Calculated properties

crystal & space group & case & theory & remark & result & expt. \\
\hline
Mn6PbO8 & Fm-3m & - & PBE+U & - & lattice parameter a 9.833 Å & - \\
tetragonal Ni$_{2}$Pt & I4/mmm & at the lattice parameters of FeNi$_{2}$ & SevenNet-l3i5 (machine-learned potential) & without LO-TO splitting & maximum zone-center phonon frequency (no LO-TO splitting) 341 cm^-1 & - \\
hexagonal GaInO$_{3}$ & P6$_{3}$/mmc & (0001)-plane biaxial strain: -1.6% & r2SCAN & - & electron effective mass m* 0.23 m_e & - \\
germanium selenide (GeSe) & - & two-dimensional (2D) nanosheet, at the lattice parameters of GeTe & LAK & - & CBM depth below vacuum 4.4 eV & - \\
CdO & P63/mmc & - & PBEsol & - & volume per atom 13 Å3/atom & CdO (Fm-3m): volume 12.95 Å³/atom (diffraction) \\
monoclinic gallium(III) selenide & - & - & PBE & - & volume per atom 26 Å3/atom & volume 24.56 Å³/atom (diffraction) \\
orthorhombic Ge$_{2}$O$_{8}$SiSn & Pmmm & ε_[010] = -2%, uniaxial & HSE06@PBE & - & calculated lowest direct bandgap 3.109 eV & - \\
Zr2Si3C5 & R3m & - & PBE & doubtful & electron effective mass m* 0.49 m_e & - \\
orthorhombic CSi$_{3}$ & Pmn2$_{1}$ & - & SevenNet-0 (machine-learned potential) & doubtful: it relaxed to a cell whose proportions differ from the given one's by over 8%; without LO-TO splitting & maximum zone-center phonon frequency (no LO-TO splitting) 651 cm^-1 & - \\
monoclinic Ag$_{2}$CuIS$_{3}$Te & Cm & - & PBEsol & - & electron effective mass m* 0.24 m_e & - \\
monoclinic CdMg$_{2}$O$_{3}$ & C2/m & +1.5% biaxial (100) strain at constant perpendicular cell length & LDA & - & hole effective mass m$_{h}$* harmonically averaged over directions 1.786 m_e; E$_{strained}$ − E$_{unstrained}$ 5.510 meV per atom; avg. in-plane stress (+ = tension) 5.425 GPa & - \\
GaAl2P3 & I-4m2 & -2% biaxial strain in the (100) plane & PBEsol & - & electron effective mass m* 0.33 m_e & - \\
rocksalt sodium bromide & Fm$\bar{3}$m & - & PBE+SOC & - & volume per atom 27 Å3/atom & volume 26.64 Å³/atom (diffraction) \\
L12 Ni3Pt & Pm-3m & - & vdW-DF2 & - & min. optical phonon freq. at Γ (imag. as negative) 121.8 cm^-1 & - \\
tetragonal AsBiCa$_{4}$ & I4mm & at a pressure of 2 GPa & PBEsol & - & volume per atom 28 Å3/atom & - \\
Sn13Si3 & P3m1 & - & GFN1-xTB (tight binding) & - & volume per atom 32 Å3/atom & - \\
rhombohedral Cl$_{2}$CuLi & R$\bar{3}$m & - & PBE & doubtful: the cell is unstable against strain in DFT & C11 42.49 GPa; C12 53.88 GPa; C13 29.48 GPa; C33 65.31 GPa; C44 -82.48 GPa & - \\
cubic AlB$_{3}$P$_{4}$ & P$\bar{4}$3m & - & PBE & - & volume per atom 14 Å3/atom & - \\
orthorhombic Ag$_{2}$AlGaS$_{4}$ & Aem2 & - & PBEsol & - & volume per atom 21 Å3/atom & - \\
Sn2S3Se & P3m1 & +1% biaxial strain in the (0001) plane, other dimensions held & optB88-vdW & - & hole effective mass m$_{h}$* harmonically averaged over directions 0.463 m_e; E$_{strained}$ − E$_{unstrained}$ 2.090 meV per atom; avg. in-plane stress (+ = tension) 1.323 GPa & - \\
tetragonal ordered Ge$_{0.2}$Si$_{0.8}$C & I$\bar{4}$m2 & ε_[110] = +2.4%, uniaxial & LDA & doubtful & hole effective mass m$_{h}$* harmonically averaged over directions 0.481 m_e & - \\
monoclinic Co$_{2}$O$_{7}$SiW & Cm & - & PBE & doubtful: it includes the strain energy of another functional's geometry & formation energy per atom -1.7 eV/atom & - \\
YLaAl2O6 & P-3m1 & - & SevenNet-0+D3(BJ) (machine-learned potential) & - & volume per atom 13 Å3/atom & - \\
DyFe2Al10 & Cmcm & - & PBE & - & volume per atom 16 Å3/atom & - \\
orthorhombic Al$_{8}$BaNa & Cmmm & - & PET-OMAD-S (machine-learned potential) & without LO-TO splitting & maximum zone-center phonon frequency (no LO-TO splitting) 356 cm^-1 & - \\
orthorhombic Ni$_{3}$Sn$_{2}$Zn$_{3}$ & Pmm2 & - & vdW-DF-cx & - & volume per atom 15 Å3/atom & - \\
Cu2O & Pn-3m & +1.2% biaxial strain in the (001) plane & PBEsol & - & E$_{strained}$ − E$_{unstrained}$ 0.445 meV per atom & - \\
zirconium ditelluride (ZrTe$_{2}$) & - & two-dimensional (2D) nanosheet & PET-MAD-S 1.6 (machine-learned potential) & - & mean 2D Young's modulus 48.39 N/m & - \\
hexagonal ordered Ge$_{1.5}$Si$_{1.5}$N$_{4}$ & P$\bar{6}$ & (0001)-plane biaxial strain: -0.8% & PET-OMat-S (machine-learned potential) & - & E$_{strained}$ − E$_{unstrained}$ 2.164 meV per atom; avg. in-plane stress (+ = tension) -3.692 GPa & - \\
orthorhombic ordered Ge$_{0.5}$Si$_{0.5}$O$_{2}$ & Pmn2$_{1}$ & - & HSE06@PBE & - & calculated E$_{g}$ 4.9 eV & - \\
rhombohedral BiO$_{3}$Ru & R3c & (0001)-plane biaxial strain: -0.8% & MACE-MPA-0 (machine-learned potential) & - & E$_{strained}$ − E$_{unstrained}$ 1.123 meV per atom; avg. in-plane stress (+ = tension) -1.727 GPa & - \\
Hf3Zr2TiN6 & Cm & -0.5% uniaxial strain along [100] & PBE & - & longest Ti–X distance (X = first-shell neighbor) 2.279 Å; mean transverse strain ε$_{trans}$ 0.104 % & - \\